First-principles data

Ga2In4SSe5 (P3m1, no. 156), at 6 GPa
functional: r2SCAN+D3(BJ)
hole effective mass (harmonic mean over directions): 0.252 mₑ

GeO4Ti (I-4, no. 82)
functional: GGA-PBEsol
G_Hill: 9.43 GPa
polycrystalline Young's modulus (Hill): 21.57 GPa
elastic tensor component C11: 34.91 GPa
elastic tensor component C12: -16.00 GPa
elastic tensor component C13: 5.48 GPa

CuMnSi2 (P2_1, no. 4)
functional: r²SCAN
D_calc: 6.286 g/cm³
average nearest-neighbor distance: 2.300 angstrom
unit-cell edge length a: 4.485 angstrom
unit-cell parameter b: 4.566 angstrom
lattice constant c: 4.506 angstrom
conventional unit cell angle β: 90.11 °

Hf2NiSbTi4 (Pm, no. 6), -1.6% biaxial strain in the (100) plane
functional: HSE
calculated band gap: 0.00 eV

C4H8N2Te4 (C2/m, no. 12)
functional: r²SCAN
remark: doubtful: it includes the strain energy of another functional's geometry
heat of formation: 0.15 eV atom⁻¹

GePbSi (P-3m1, no. 164)
functional: GGA-PBEsol
DOS near EF (about ±0.2 eV): 0.454 states/eV per atom

F12MnSnTl4 (R-3m, no. 166), +1% biaxial strain in the (0001) plane, other dimensions held
functional: MACE-MPA-0 (machine-learned potential)
E_strain: 0.565 meV per atom
mean in-plane stress σ∥ (positive = tensile): 0.433 GPa

Cl2HgNO3Rb (P6_3/mmc, no. 194), on the lattice of CsHgNO3Cl2
functional: HSE
calculated lowest direct band-gap energy E_dir: 4.788 eV

AlCrN2Ti4 (P-6m2, no. 187)
functional: AM05
magnetic moment per atom: 0.31 μB/atom

PtSe6SnTi (P3m1, no. 156), +1% uniaxial strain along [1-100]
functional: rev-vdW-DF2
reflectance (589 nm): 46.48 %
refractive index at 589 nm: 3.479
k at 589 nm: 2.437
refractive index at 193 nm: 1.378
k at 193 nm: 2.129

Co3Ni3Pt2 (R3m, no. 160)
functional: GGA-PBEsol
volume per atom: 11.9 Å3/atom

Mo2PtSe2Te4 (P-6m2, no. 187)
functional: rev-vdW-DF2
heat of formation: -0.13 eV atom⁻¹

Al6AsN5 (R3, no. 146), -1% biaxial strain in the (0001) plane
functional: optB88-vdW
calculated lowest direct band-gap energy E_dir: 2.403 eV

tetragonal O4V2Zn, +1% biaxial strain in the (001) plane
functional: SevenNet-l3i5 (machine-learned potential)
volume per atom: 11.2 Å3/atom
measured: unstrained O4V2Zn (Fd-3m): volume 10.62 Å³/atom (diffraction)

zincblende SnTe
functional: RPA@r2SCAN
heat of formation: 0.14 eV atom⁻¹
measured: SnTe (Fm-3m): formation enthalpy -60.67 kJ/mol

AsB6P5 (Cm, no. 8), +1.12% shear strain between [001] and [010]
functional: r²SCAN
calculated band gap: 1.27 eV

Co4MoRhRuTa (Amm2, no. 38), +3% uniaxial strain along [100]
functional: r²SCAN
DOS near EF (about ±0.2 eV): 0.734 states/eV per atom
E_strain: 14.80 meV per atom
σ_uniaxial (tensile > 0): 12.67 GPa

Al4AsGa2P5 (Cm, no. 8), +3% biaxial strain in the (001) plane
functional: GGA-PBEsol
volume per atom: 21.5 Å3/atom

BaCu2MgP2 (P-3m1, no. 164)
functional: WC
remark: doubtful: it includes the strain energy of another functional's geometry
heat of formation: -0.64 eV atom⁻¹

SZr (P4/nmm, no. 129), +1% uniaxial strain along [100]
functional: GGA-PBEsol
volume per atom: 17.3 Å3/atom
measured: unstrained SZr (P4/nmm): volume 19.88 Å³/atom (diffraction)

BaLi2Sb2Sr (P-3m1, no. 164)
functional: r²SCAN
hole effective mass (harmonic mean over directions): 0.233 mₑ

Ga3La3Ru2 (C2/m, no. 12)
functional: PET-OMat-S (machine-learned potential)
G_Hill: 27.50 GPa
polycrystalline Young's modulus (Hill): 71.87 GPa
Poisson's ratio (Voigt–Reuss–Hill average): 0.307
isotropic aggregate VP: 3.689 km s⁻¹
isotropic aggregate VS: 1.948 km s⁻¹
Debye temperature from elastic constants: 225.7 K

Al3Ga2MnY3 (P-62m, no. 189), on the lattice of Y3MnAl3Si2
functional: MS2
magnetic moment per atom: 0.31 μB/atom

CF2Sc2 (R-3m, no. 166)
functional: LDA
calculated band gap: 0.82 eV